First-principles data

Formula; Space group; System; Functional; Result; lab value
D019 Fe3Ga; #194; +2% uniaxial strain along [0001]; TASK; net moment 1.90 μB per atom; -
LuHfN2; #166; -; mBEEF; "density of states within about 0.2 eV of the Fermi level 0.211 states/eV per atom; mean Fermi velocity 9.143 10⁵ m/s"; -
In2TiF6; C2/m; -; WC; energy of formation -2.73 eV per atom; -
GdSbO4; #88; -; HSE06; largest spin moment on one atom 6.944 μB; -
V2MoSi; #40; -; SCAN; "reflectance at 589 nm 59.64 %; refractive index at 589 nm 4.381; extinction coefficient at 589 nm 3.803; refractive index at 193 nm 1.646; extinction coefficient at 193 nm 2.369"; -
C6H3I2NSe3; #2; -; rVV10; volume 18.0 Å³ per atom; -
Mg3Y4Ag; #123; -; SCAN; density of states within about 0.2 eV of the Fermi level 0.931 states/eV per atom; -
LiNiC2O6; R-3; -; PBEsol; "density of states within about 0.2 eV of the Fermi level 0.479 states/eV per atom; spin polarisation near the Fermi level 100 %; largest spin moment on one atom 0.850 μB"; -
stannite Cu2ZnSiS4; #121; -; PBEsol; volume 17.7 Å³ per atom; Cu2ZnSiS4 (Pmn21): volume = 18.26 Å³/atom (296 K, diffraction)
α-B; -; +1.6% biaxial strain in the (11-20) plane; HSE06; "calculated smallest direct gap 2.478 eV; hole mass (harmonic mean over directions) 0.278 m_e; energy relative to the unstrained cell 6.351 meV/atom; mean in-plane stress, positive in tension 8.876 GPa"; "B (amorphous): smallest direct gap = 1.38 eV (film, from spectral dependence of imaginary permittivity, optical constants); unstrained B (β-rhombohedral, R-3m): hole mass = 1.8 m_e"
LiBa4Bi3O12; #229; +1% uniaxial strain along [111]; r2SCAN; volume 15.5 Å³ per atom; -
Pt6Cu3AlIn2; #12; -; BEEF-vdW; calculated band gap 0.00 eV; -
W2Ru; #164; -; HSE06; energy of formation 0.24 eV per atom; -
SrPdH6; R-3m; on the lattice of SrNiH6; PBEsol; median energy of the optical transitions 4.075 eV; -
MnPtNi4; #12; -; PBEsol; volume 11.5 Å³ per atom; -
PdAuSn; F-43m; on the lattice of AgAuSn; AM05; "density of states within about 0.2 eV of the Fermi level 0.499 states/eV per atom; mean Fermi velocity 8.755 10⁵ m/s"; -